First-principles data

MACE-MPA-0 (machine-learned potential) run on tetragonal ordered W0.5Mo0.5Si2 (space group I4_1/amd) finished: elastic tensor component C44 = 169.4 GPa, νH = 0.223, longitudinal sound velocity vl (polycrystalline) = 8.119 km s⁻¹, aggregate shear-wave velocity VS = 4.846 km s⁻¹, Debye temperature from elastic constants = 670.1 K
PBEsol run on TiSi (space group Cmmm), (010) surface, 8.2 Å film finished: electronic density of states near the Fermi level (within about 0.2 eV) = 0.881 states/eV per atom
r2SCAN run on 1T-HfSe2 (space group P-3m1), sheet, 2 layers finished: IP = 5.8 eV
PBEsol run on tetragonal ordered Zr0.2Ti0.8N (space group I4/m), (001) slab, 6.4 Å film finished: mean distance to the closest neighbouring atom = 2.049 Å, extent of the slab's atomic coordinates along the surface normal = 4.506 Å, minimum distance between any two atoms = 1.988 Å
PBE+D3(BJ) run on tetragonal AuSbS2 (space group P4mm), freestanding sheet, 3 layers finished: energy of cleavage = 0.7 J m⁻²
rVV10 run on PdAs2, film, in (001) orientation,, about 9 Å thick finished: E_vac − EF = 5.0 eV
optB88-vdW run on NbSSe, freestanding sheet, under +1% of biaxial strain in its plane (remark: doubtful) finished: electronic density of states near the Fermi level (within about 0.4 eV) = 0.712 states/eV per atom
vdW-DF-C09 run on rhombohedral ordered Zn0.5Cd0.5Se (space group R3m), neutral missing Cd atom, 28-atom cell, from the pure elements (remark: doubtful: it includes the strain energy of another functional's geometry) finished: E_f = 2.6 eV
PBE run on Cr2SeTe (space group P-3m1), neutral Te vacancy, 32-atom cell finished: electronic density of states near the Fermi level (within about 0.4 eV) = 0.564 states/eV per atom, degree of spin polarisation around EF = 53.19 %, net μ_spin per cell = 64.87 μB, largest single-site spin moment (m_max) = 3.724 μB
PET-OMat-S+D3(BJ) (machine-learned potential) run on W2Se3Te (space group Pmc21) finished: lowest optical phonon frequency at Γ (imaginary shown as negative) = 20.70 cm^-1
HSE06 run on α-PbO2-type TiO2, (010) slab, 11.0 Å film finished: calculated band-gap energy = 4.1 eV; vs experiment: TiO2 (Pbcn): band gap = 3.18 eV (powder, nanostructure, valence-loss EELS and UV-VIS diffuse reflectance)
SCAN run on HfZrTi2O8 (space group C2) (remark: doubtful: it includes the strain energy of another functional's geometry) finished: excess enthalpy over a mechanical mixture of C2 HfTiO4 and C2 ZrTiO4 = 0.840 meV atom⁻¹
rigid-ion Morse (force field) run on orthorhombic CoCrFeO4 (space group Imma) (remark: not the ground state) finished: excess enthalpy over a mechanical mixture of Fd-3m CoFe2O4 and Fd-3m CoCr2O4 = 0.651 meV atom⁻¹
LDA run on orthorhombic Ga2AlAs3 (space group Imm2) finished: cell volume per atom = 22 Å3/atom
LDA run on hexagonal Ru3Ga (space group P6_3/mmc), (0001) slab, 8.6 Å film finished: E_vac − EF = 5.0 eV
PBEsol run on monoclinic ordered Ga0.5Al0.5 (space group Pm), Al-site Cd (next to 8 Al and 4 Ga), 1 in 16 (remark: doubtful) finished: electronic density of states near the Fermi level (within about 0.4 eV) = 0.338 states/eV per atom